Calculated properties

* FeNi2Pt (P-6m2), uniaxially strained by -1.2% along [1-100]: PBE volume per atom 13 Å³ per atom
* C5MoSi4 (P3m1), uniaxially strained by +0.8% along [11-20]: GFN1-xTB (tight binding) volume per atom 12 Å³ per atom
* Ag2CoMn3O8 (R3m): PBE+U volume per atom 12 Å³ per atom
* LiNbO3-type NiO3Ti, under biaxial strain of -1% in the (0001) plane: r2SCAN volume per atom 10 Å³ per atom [experimental value: unstrained NiO3Ti (R-3): volume 10.08 Å³/atom (diffraction)]
* MoO5W (C2/m), C2/m ordering, 86% unlike pairs: PET-OMat-S (machine-learned potential) volume per atom 14 Å³ per atom
* In2GaPAs2 (Immm), at 1 GPa: PBEsol volume per atom 20 Å³ per atom
* MgZnO2 (P3m1), P3m1 order with 50% unlike pairs: rigid-ion Morse (force field) volume per atom 12 Å³ per atom
* WMo3Te8 (Imm2): rev-vdW-DF2 volume per atom 25 Å³ per atom
* AlPS4 (P-42c): LDA volume per atom 22 Å³ per atom [experimental value: AlPS4 (P222): volume 23.99 Å³/atom (diffraction)]
* ordered InP0.25As0.75 (Pmm2), under biaxial strain of +2.4% in the (001) plane: GFN1-xTB (tight binding) volume per atom 28 Å³ per atom
* O9SmSr3V2 (P63/mmc): PBE+U volume per atom 14 Å³ per atom
* NiPt (P3m1), under biaxial strain of -0.8% in the (11-20) plane: PBE volume per atom 13 Å³ per atom
* matlockite-type ClFSr, under biaxial strain of -2.4% in the (001) plane: PBE volume per atom 20 Å³ per atom [experimental value: unstrained ClFSr (P4/nmm): volume 19.74 Å³/atom (diffraction)]
* AlB2-type B2Nb, uniaxially strained by -1% along [0001]: PBEsol volume per atom 9 Å³ per atom
* AuPt7 (Fm-3m): PBE volume per atom 16 Å³ per atom
* wurtzite GaSb (P63mc): LDA volume per atom 28 Å³ per atom
* Sr2TiTaO6 (P4/mmm): PBEsol volume per atom 12 Å³ per atom
* HNb (I4/mmm), under biaxial strain of -1.5% in the (001) plane: r2SCAN volume per atom 10 Å³ per atom
* Sr2HfTiO6 (I4/m), +3% biaxial strain in the (001) plane: PBEsol volume per atom 13 Å³ per atom
* CNNb2 (R-3m), uniaxially strained by +0.8% along [0001]: PET-MAD-S 1.6 (machine-learned potential) volume per atom 11 Å³ per atom
* MnN2Si (Pna21), under biaxial strain of -1% in the (010) plane: r2SCAN volume per atom 11 Å³ per atom [experimental value: unstrained MnN2Si (Pna21): volume 10.83 Å³/atom (diffraction)]
* Li3WBr6 (Fm-3m): PBEsol volume per atom 27 Å³ per atom
* BCoHf (Pmma): PBE volume per atom 12 Å³ per atom
* LiNbOS (Pmm2), uniaxially strained by -2.4% along [100]: PBE volume per atom 15 Å³ per atom